## Sc2Sb2Se3Te3 [Cm]
HSEsol+SOC results
calculated E_g: 0.7 eV

## monoclinic intermetallic Pd₂In [C2/m, No. 12], (110) surface, 11.1 Å film
HSE06 results
calculated E_g: 0.0 eV

## orthorhombic GaAlSe₃ (gallium aluminum selenide) [Cmc2₁, No. 36], 2D sheet, 3 layers
HISS+SOC results
calculated E_g: 3.0 eV

## trigonal HfTi₂Te₆ (hafnium titanium telluride) [P3̄1m, No. 162], 2D sheet, 2 layers
HSE06+D3(BJ) results
calculated E_g: 0.0 eV

## orthorhombic PdSnS (palladium tin sulfide) [Pca2₁, No. 29], (010) surface, 6.1 Å film
PBEsol results
calculated E_g: 0.0 eV

## tetragonal Ag₂CdGeTe₄ [I4̄, No. 82]
HSE06 results
calculated E_g: 0.9 eV

## intermetallic Au₂Al, slab model of the (001) surface, about 11 Å thick, with Zn for the outermost Au
HSE06 results
calculated E_g: 0.0 eV

## monoclinic ordered MoTe₁.₅S₀.₅ [Cm, No. 8]
rev-vdW-DF2 results
calculated E_g: 0.7 eV

## rhombohedral GeBi₂S₂Te₂ [R3m, No. 160], 2D sheet, 2 layers
LDA results
calculated E_g: 0.0 eV

## orthorhombic BaZnO₂ (barium zinc oxide) [Pna2₁, No. 33]
LDA results
calculated E_g: 2.2 eV

## RbK2PtO4 [I-4m2], (100) surface, 12.7 Å film
HSE06 results
calculated E_g: 0.0 eV

## monoclinic Sn₂SiGeN₄ [Cm, No. 8]
TASK results
calculated E_g: 1.4 eV

## LaNi2In [R-3m], (10-10) surface, 7.7 Å film
PBEsol results
calculated E_g: 0.0 eV

## tetragonal V₃C₂ (vanadium carbide) [P4/mbm, No. 127]
r2SCAN-L results
calculated E_g: 0.0 eV

## tetragonal intermetallic Pd₅Ag₄ [I4/mmm, No. 139], (100) surface, 12.6 Å film
HSE06 results
calculated E_g: 0.0 eV

## monoclinic Li₆P₂Te₇Se [Pm, No. 6]
LDA results
calculated E_g: 0.7 eV

## Y2Ir3Ga [P63/mmc], (10-10) surface, 4.7 Å film
PBEsol results
calculated E_g: 0.0 eV

## hexagonal intermetallic Au₃Zn [P6̄m2, No. 187], (112̄0) surface, 7.3 Å film
HSE06 results
calculated E_g: 0.0 eV

## monoclinic intermetallic Nb₅GaSn₂ [C2/c, No. 15], (100) surface, 10.6 Å film
HSE06 results
calculated E_g: 0.0 eV
measured: bulk Nb5GaSn2 (I4/mcm): band gap 0 eV (a metal, no gap)

## TiRhCuSn [F-43m]
HSE06 results
calculated E_g: 0.3 eV

## monoclinic ZrMo₂O₈ [C2/c, No. 15]
GW (G₀W₀@r2SCAN) results
calculated E_g: 4.7 eV

## monoclinic Rb₂Cu₂Mn₂TeS₃ [C2, No. 5]
HSE06 results
remark: not the ground state
calculated E_g: 2.1 eV

## tetragonal NiBi₂O₆ (nickel bismuth oxide) [P4₂/mnm, No. 136]
PBEsol+DMFT results
calculated E_g: 0.0 eV

## AgInS2 [Pna21], (100) surface, 10.5 Å film
HSEsol results
calculated E_g: 1.8 eV
measured: bulk AgInS2 (Pna21): band gap 1.98 eV (300 K, polarized electroreflectance)